Calculated properties

r2SCAN+rVV10 gives CsCl-type thallium monoiodide a calculated bandgap energy of 1.88 eV. Experiment gives TlI (Cmcm) a band gap of 2.79 eV.
r2SCAN+rVV10 predicts that La2InGe2 [P4/mbm] has a calculated bandgap energy of 0.00 eV.
DD-RSH-CAM with spin-orbit coupling gives Ag2BrCl [R-3m] a calculated bandgap energy of 3.05 eV.
DD-r2SCANH with spin-orbit coupling predicts that RbVO2(OH)2 [Fdd2] has a calculated bandgap energy of 7.92 eV.
HSE06+D3 predicts that ThBeAsN [R-3m] has a calculated bandgap energy of 1.54 eV.
r2SCAN+rVV10 predicts that Ba2ZnBi2 [Ibam] has a calculated bandgap energy of 0.36 eV.
r²SCAN gives CuScSe2 [P3m1] a calculated bandgap energy of 0.87 eV.
HSE gives TlInF6 [R-3] a calculated bandgap energy of 4.60 eV.
HSE gives Li2PdO3 [C2/m] a calculated bandgap energy of 3.20 eV. In the lab, it shows a band gap of 2.29 eV (UV-vis diffuse reflectance).
HSE gives CsInTi2O6 [P-1] a calculated bandgap energy of 4.84 eV.
HSE gives K2MgTe2 [Ibam] a calculated bandgap energy of 3.26 eV.
r²SCAN predicts that Th2SbO2 [I4/mmm] has a calculated bandgap energy of 0.00 eV.